{"compound": "NiFe2SiO6", "space_group": "P-3", "method": "r2SCAN+U", "average volume per atom [Å³ per atom]": 11.6}
{"compound": "TbCrMo5S8", "space_group": "P1", "method": "r2SCAN", "remark": "4f moments left out", "magnetic moment per atom [μB/atom]": 0.00}
{"compound": "Y2In3N5", "space_group": "P63/mmc", "method": "r2SCAN", "magnetic moment per atom [μB/atom]": 0.00}
{"compound": "La2Co4Cu5Ag", "space_group": "Pmmm", "method": "r2SCAN", "ΔE vs. competing phases [meV per atom]": 108, "total DOS at the Fermi energy [per eV per atom]": 0.47}
{"compound": "IrSe2", "space_group": "P-3m1", "method": "r2SCAN+rVV10", "E_f [eV per atom]": -0.33}
{"compound": "Mn2SiO4", "space_group": "Fddd", "method": "HSE06", "calculated band-gap energy [eV]": 3.64}
{"compound": "CaTiN2", "space_group": "P4/nmm", "system": "no spin", "method": "r2SCAN", "calculated minimum direct band gap [eV]": 1.18}
{"compound": "Ba4CuN3", "space_group": "P21/c", "method": "r2SCAN+rVV10", "magnetic moment per atom [μB/atom]": 0.00}
{"compound": "BeH(BH4)", "space_group": "I-4", "system": "(100) surface", "method": "r2SCAN", "surface energy [J/m²]": 0.07}
{"compound": "InAl3S6", "space_group": "P31", "method": "r2SCAN", "D_calc [g/cm³]": 2.82, "ΔE vs. competing phases [meV per atom]": 13, "E_coh per atom [eV per atom]": 4.21}
{"compound": "La3Zr5Ta2", "space_group": "Pm", "method": "r2SCAN", "average volume per atom [Å³ per atom]": 26.9}
{"compound": "NiRuCl6", "space_group": "P-31c", "method": "r2SCAN+U+rVV10", "magnetic moment per atom [μB/atom]": 0.00}
{"compound": "LaMnSnO5", "space_group": "Pc", "method": "r2SCAN+U", "average volume per atom [Å³ per atom]": 13.2}
{"compound": "VCo2Ni6Si2", "space_group": "Immm", "method": "PBEsol", "D_calc [g/cm³]": 8.01, "ΔE vs. competing phases [meV per atom]": 98, "total DOS at the Fermi energy [per eV per atom]": 0.72}
{"compound": "CuAl2Sn2P5", "space_group": "P1", "method": "r2SCAN+rVV10", "D_calc [g/cm³]": 3.93, "ΔE vs. competing phases [meV per atom]": 23, "E_coh per atom [eV per atom]": 3.97}
{"compound": "AuIrO4", "space_group": "C2/m", "method": "r2SCAN", "E_f [eV per atom]": -0.48}
{"compound": "LaAl", "space_group": "Cmcm", "method": "r2SCAN", "remark": "the magnetic order is undecided", "magnetic moment per atom [μB/atom]": 0.07}
{"compound": "BCN", "space_group": "P2/m", "method": "r2SCAN", "D_calc [g/cm³]": 3.50, "ΔE vs. competing phases [meV per atom]": 167, "measured": "BCN (hexagonal): density 2.237 g/cm³ (powder, X-ray density, sample 2 of 3, X-ray diffraction)"}
{"compound": "TaMn2Fe6", "space_group": "R-3", "system": "(5-1-43) surface plane", "method": "r2SCAN", "surface energy [J/m²]": 2.38}
{"compound": "Sm2NiGeRu2O12", "space_group": "P312", "method": "HSE06", "remark": "4f levels left out", "calculated band-gap energy [eV]": 2.32}
{"compound": "X1-Y2SiO5", "method": "r2SCANh", "calculated minimum direct band gap [eV]": 6.49, "calculated energy gap including spin-orbit interaction [eV]": 6.31, "D_calc [g/cm³]": 4.78, "ΔE vs. competing phases [meV per atom]": 12, "measured": "Y2SiO5 (C2/c): optical gap 6.69 eV (8 K); Y2SiO5 (monoclinic C2/c): density 4.44 g/cm³ (single crystal)"}
{"compound": "ErFeZn2", "space_group": "Cmm2", "method": "r2SCAN", "D_calc [g/cm³]": 8.40, "ΔE vs. competing phases [meV per atom]": 60, "total DOS at the Fermi energy [per eV per atom]": 0.54}
{"compound": "SrSb2Te4", "space_group": "P21/m", "method": "r2SCAN", "D_calc [g/cm³]": 5.11, "ΔE vs. competing phases [meV per atom]": 73, "E_coh per atom [eV per atom]": 2.88}
{"compound": "NiGe2O5", "space_group": "P-1", "method": "r2SCAN+U", "average volume per atom [Å³ per atom]": 10.5}
{"compound": "MnP", "space_group": "P63/mmc", "method": "r2SCAN", "K0 [GPa]": 90, "measured": "MnP (MnP-type orthorhombic, Pnma): bulk modulus 116 GPa (high-pressure diffraction)"}
{"compound": "Cs2SiP2", "space_group": "Ibam", "system": "(110) surface plane", "method": "r2SCAN", "surface energy [J/m²]": 0.14}
{"compound": "ZnNbF6", "space_group": "Pnma", "method": "r2SCAN", "average volume per atom [Å³ per atom]": 11.6}
{"compound": "NaSr2CrF8", "space_group": "P21/c", "method": "r2SCAN+U", "calculated minimum direct band gap [eV]": 4.18}
{"compound": "BaV3Au", "space_group": "C2/m", "method": "r2SCAN", "remark": "the magnetic order is undecided", "magnetic moment per atom [μB/atom]": 0.00}
{"compound": "Cu4O", "space_group": "Imma", "method": "r2SCAN", "remark": "the magnetic order is undecided", "magnetic moment per atom [μB/atom]": 0.01}
{"compound": "Ba3WInP4", "space_group": "P21/m", "method": "r2SCAN", "magnetic moment per atom [μB/atom]": 0.00}
{"compound": "ScRuGa2", "space_group": "Fm-3m", "method": "r2SCAN", "average volume per atom [Å³ per atom]": 15.3}